{"compound": "Ba5In4S7Te4", "space_group": "Imm2", "experiment": "a = 4.376, b = 39.11, c = 7.345 Å (293 K, diffraction, on the paper's own axes)", "method": "optB88-vdW", "lattice parameter along the a axis [angstrom]": 4.407, "b-axis lattice constant [angstrom]": 39.285, "unit-cell parameter c [angstrom]": 7.394}
{"compound": "P2Se6Sn2", "space_group": "P21/c", "experiment": "a = 6.81, b = 7.679, c = 11.706 Å (diffraction structure determination, on the paper's own axes)", "method": "vdW-DF2", "remark": "it relaxed far from the starting structure", "lattice parameter along the a axis [angstrom]": 7.295, "b-axis lattice constant [angstrom]": 7.893, "unit-cell parameter c [angstrom]": 12.536, "lattice angle β [degrees]": 124.13}
{"compound": "Cd4I3P2", "space_group": "Pbca", "experiment": "a = 12.654, b = 12.89, c = 12.725 Å (diffraction, on the paper's own axes)", "method": "BEEF-vdW", "lattice parameter along the a axis [angstrom]": 12.919, "b-axis lattice constant [angstrom]": 13.246, "unit-cell parameter c [angstrom]": 13.016}
{"compound": "ZnB12O14(OH)10", "space_group": "P21/c", "method": "B3LYP", "lattice parameter along the a axis [angstrom]": 11.764, "b-axis lattice constant [angstrom]": 8.663, "unit-cell parameter c [angstrom]": 8.787, "lattice angle β [degrees]": 102.10}
{"compound": "alpha-FeP4", "space_group": "P21/c", "method": "r²SCAN", "lattice parameter along the a axis [angstrom]": 4.613, "b-axis lattice constant [angstrom]": 13.634, "unit-cell parameter c [angstrom]": 6.994, "lattice angle β [degrees]": 101.55}
{"compound": "pyrite-type O2Ru", "experiment": "a = 4.859 Å (time-of-flight neutron powder diffraction)", "method": "rVV10", "lattice parameter along the a axis [angstrom]": 4.914}
{"compound": "sillenite Bi12GeO20", "experiment": "a = 10.14 Å (single crystal)", "method": "AM05", "lattice parameter along the a axis [angstrom]": 10.181}
{"compound": "higher manganese silicide Mn15Si26", "experiment": "a = 5.525 Å (298 K)", "method": "PBE+D3", "lattice parameter along the a axis [angstrom]": 5.433, "unit-cell parameter c [angstrom]": 64.316}
{"compound": "EuMnO3", "space_group": "Pnma", "experiment": "a = 5.866, b = 7.448, c = 5.34 Å (diffraction, on the paper's own axes)", "method": "HSEsol", "lattice parameter along the a axis [angstrom]": 5.830, "b-axis lattice constant [angstrom]": 7.342, "unit-cell parameter c [angstrom]": 5.309}
{"compound": "hexagonal close-packed Ru", "experiment": "a = 2.71 Å (hcp)", "method": "HSE06+D3", "lattice parameter along the a axis [angstrom]": 2.657, "unit-cell parameter c [angstrom]": 4.196}
{"compound": "Na2O3S", "space_group": "P-3", "experiment": "a = 5.459, c = 6.179 Å (single crystal, X-ray diffraction)", "method": "r2SCAN0", "lattice parameter along the a axis [angstrom]": 5.416, "unit-cell parameter c [angstrom]": 6.021}
{"compound": "BaCuO5Tm2", "space_group": "Pnma", "experiment": "a = 12.095, b = 5.6, c = 7.06 Å (diffraction, on the paper's own axes)", "method": "HSEsol", "lattice parameter along the a axis [angstrom]": 11.891, "b-axis lattice constant [angstrom]": 5.537, "unit-cell parameter c [angstrom]": 6.971}
{"compound": "tetragonal BaO2", "experiment": "a = 3.806, c = 6.841 Å (C11)", "method": "HSE06", "lattice parameter along the a axis [angstrom]": 3.804, "unit-cell parameter c [angstrom]": 6.861}
{"compound": "CdCsTe3Tm", "space_group": "Cmcm", "experiment": "a = 4.457, b = 16.824, c = 11.696 Å (293 K, diffraction, on the paper's own axes)", "method": "RPBE", "lattice parameter along the a axis [angstrom]": 4.594, "b-axis lattice constant [angstrom]": 18.003, "unit-cell parameter c [angstrom]": 12.028}
{"compound": "HKO", "space_group": "P21/c", "experiment": "a = 5.947 Å (77 K, neutron powder diffraction, on the paper's own axes)", "method": "PBEsol", "lattice parameter along the a axis [angstrom]": 5.493, "b-axis lattice constant [angstrom]": 3.938, "unit-cell parameter c [angstrom]": 7.845, "lattice angle β [degrees]": 111.11}
{"compound": "MgCu2-type Fe2Y", "experiment": "a = 7.363 Å", "method": "r²SCAN", "lattice parameter along the a axis [angstrom]": 7.360}
{"compound": "MoPt", "space_group": "Pmma", "experiment": "a = 4.475, b = 2.729, c = 4.914 Å (on the paper's own axes)", "method": "optB86b-vdW", "lattice parameter along the a axis [angstrom]": 4.481, "b-axis lattice constant [angstrom]": 2.737, "unit-cell parameter c [angstrom]": 4.942}
{"compound": "orthorhombic GaNdO3", "experiment": "a = 5.495, b = 7.687, c = 5.418 Å (diffraction, on the paper's own axes)", "method": "r²SCAN", "lattice parameter along the a axis [angstrom]": 5.516, "b-axis lattice constant [angstrom]": 7.721, "unit-cell parameter c [angstrom]": 5.433}
{"compound": "Cu2ZnSnSe4", "space_group": "I-42m", "experiment": "a = 5.681, c = 11.34 Å (stannite, 300 K)", "method": "PBE", "lattice parameter along the a axis [angstrom]": 5.764, "unit-cell parameter c [angstrom]": 11.520}
{"compound": "CaO6V2", "space_group": "C2/m", "experiment": "a = 10.049, b = 3.671, c = 7.033 Å (powder XRD, on the paper's own axes)", "method": "revTPSS", "remark": "it relaxed far from the starting structure", "lattice parameter along the a axis [angstrom]": 10.789, "b-axis lattice constant [angstrom]": 3.648, "unit-cell parameter c [angstrom]": 7.212, "lattice angle β [degrees]": 100.69}
{"compound": "Br9Cs3Sb2", "space_group": "P-3m1", "experiment": "a = 7.896, c = 9.699 Å (trigonal layered halide perovskite, synchrotron powder XRD)", "method": "r²SCAN", "lattice parameter along the a axis [angstrom]": 7.981, "unit-cell parameter c [angstrom]": 9.794}
{"compound": "marcasite-type FeSe2", "experiment": "a = 4.801, b = 5.787, c = 3.586 Å (single crystal, on the paper's own axes)", "method": "r2SCAN0", "lattice parameter along the a axis [angstrom]": 4.781, "b-axis lattice constant [angstrom]": 5.820, "unit-cell parameter c [angstrom]": 3.628}
{"compound": "O4SiZr", "space_group": "I41/amd", "experiment": "a = 6.604, c = 5.978 Å (powder XRD)", "method": "optB86b-vdW", "lattice parameter along the a axis [angstrom]": 6.635, "unit-cell parameter c [angstrom]": 6.016}
{"compound": "α-SSn", "space_group": "Pnma", "experiment": "a = 11.32, b = 4.05, c = 4.242 Å (diffraction, on the paper's own axes)", "method": "HSE06", "lattice parameter along the a axis [angstrom]": 11.372, "b-axis lattice constant [angstrom]": 3.957, "unit-cell parameter c [angstrom]": 4.493}
{"compound": "Heusler Pd2HfAl", "space_group": "Fm-3m", "experiment": "a = 6.37 Å (L2_1, polycrystal, powder XRD Rietveld)", "method": "r2SCAN+D3", "lattice parameter along the a axis [angstrom]": 6.354}
{"compound": "h-MnO3Y", "space_group": "P63cm", "experiment": "a = 6.142, c = 11.401 Å (hexagonal ferroelectric, 293 K, powder neutron diffraction)", "method": "MS2", "lattice parameter along the a axis [angstrom]": 6.101, "unit-cell parameter c [angstrom]": 11.447}
{"compound": "GaPd2Zr", "space_group": "Fm-3m", "experiment": "a = 6.375 Å (polycrystal, powder XRD)", "method": "vdW-DF2", "lattice parameter along the a axis [angstrom]": 6.642}
{"compound": "CaGa2O4", "space_group": "Pna21", "experiment": "a = 10.189, b = 7.725, c = 9.032 Å (diffraction, on the paper's own axes)", "method": "RPBE", "lattice parameter along the a axis [angstrom]": 10.536, "b-axis lattice constant [angstrom]": 8.000, "unit-cell parameter c [angstrom]": 9.376}
{"compound": "C2SiTi3", "space_group": "P63/mmc", "experiment": "a = 3.074, c = 17.68 Å (diffraction)", "method": "HSEsol", "lattice parameter along the a axis [angstrom]": 3.029, "unit-cell parameter c [angstrom]": 17.508}
{"compound": "CdGeP2 chalcopyrite", "experiment": "a = 5.741, c = 10.775 Å (chalcopyrite, 298 K)", "method": "B3LYP", "lattice parameter along the a axis [angstrom]": 5.845, "unit-cell parameter c [angstrom]": 11.011}
{"compound": "C49 Si2Zr", "experiment": "a = 3.72, b = 14.76, c = 3.67 Å (diffraction, on the paper's own axes)", "method": "rVV10", "lattice parameter along the a axis [angstrom]": 3.718, "b-axis lattice constant [angstrom]": 14.964, "unit-cell parameter c [angstrom]": 3.691}
{"compound": "monoclinic Ga2S3", "experiment": "a = 11.127, b = 6.412, c = 7.038 Å (monoclinic alpha'-Ga2S3, 300 K, powder XRD, on the paper's own axes)", "method": "PBE0", "lattice parameter along the a axis [angstrom]": 11.327, "b-axis lattice constant [angstrom]": 6.492, "unit-cell parameter c [angstrom]": 7.070, "lattice angle β [degrees]": 121.16}